Computed values

r2SCAN+rVV10 run on tin selenide (SnSe₃) (space group P2₁/m, #11) finished: heat of formation = -0.2 eV/atom
RPBE run on DyMn6Ge6 (space group P6/mmm), (0001) surface, slab: large finished: ΔE_H (RPBE) = -0.70 eV, ΔE_N (RPBE) = -0.72 eV, ΔE_H* − ΔE_N* (RPBE) = 0.013 eV
r2SCAN+rVV10 run on MnOCl (space group P21/m) finished: cell volume per atom = 16 A^3/atom
r2SCAN+rVV10 run on distrontium copper trioxide (Sr₂CuO₃) (space group Immm, #71) finished: shear modulus G = 63 GPa, Young's modulus E = 159 GPa
r2SCAN+rVV10 run on tungsten aluminum germanide (WAlGe) (space group P3₂12, #153) finished: cell volume per atom = 15 A^3/atom
HSE06 run on AgZn2BO4 (space group I-4) finished: calculated minimum direct energy gap = 2.27 eV
r²SCAN run on Nb3Cr3N (space group Fd-3m), (311) surface finished: specific surface energy = 2.7 J/m2
r2SCAN+D4 run on AgCdBr3 (space group P21) finished: heat of formation = -0.7 eV/atom
r2SCAN+rVV10 run on CdI2-type iridium ditelluride(0001) finished: workfunction = 5.2 eV; vs measured: IrTe2 (P-3m1): work function 5.3 eV (single crystal, (001) face, 298 K, photoemission secondary-electron edge)
r²SCAN run on Sc₂PdAl intermetallic (space group P4/mmm, #123), (101)-oriented surface finished: workfunction = 3.6 eV
r²SCAN run on CeRuGa₂ intermetallic (space group Cmcm, #63) finished: calculated E_g = 0.0 eV
r²SCAN run on Nb2InB (space group P63/mmc), face: (1 0 0), rich: In finished: E_surf of the energetically preferred (100) termination in the In-rich limit = 1.87 J/m2, (100) work function (most stable termination, In-rich limit) = 4.20 eV
r²SCAN run on Ca₆GeO₈ (space group Fm3̄m, #225) finished: shear modulus G = 76 GPa, Young's modulus E = 186 GPa
r²SCAN run on gallium vanadium oxide (GaV₂O₄) (space group I4₁/amd, #141) finished: bulk elastic modulus = 209 GPa
r²SCAN run on scandium indium oxide (Sc₄In₂O₉) (space group P3̄c1, #165) finished: density ρ = 5.09 g/cm³, cohesion energy = 6.25 eV/atom
band alignment in G0W0 (on r2SCAN's bands) run on BaCdAs2O7 (space group P-1), (010) surface finished: ionisation energy of the most stable surface (G₀W₀) = 8.79 eV, depth of the G0W0 conduction band minimum below the vacuum level at the most stable surface = 3.24 eV